First-principles data

With DFT-LDA, we obtain for MoTa<sub>5</sub> [P-3m1] a theoretical bandgap of 0.00 eV.
With RS-DDH, we obtain for Sr<sub>2</sub>GeSe<sub>4</sub> [P2<sub>1</sub>/m] (same cell size and shape as Sr<sub>2</sub>GeS<sub>4</sub>) a theoretical bandgap of 2.26 eV. In experiments on unstrained Sr2GeSe4 (Ama2), the band gap is 2.0 eV (optical).
Calculations on LaFBrI [R3m] with HSE06+D3 yield a theoretical bandgap of 4.09 eV.
With HSE06 hybrid DFT, we obtain for AlBN2 [R3m] (+0.75% shear strain between [1-100] and [0001]) a theoretical bandgap of 4.17 eV.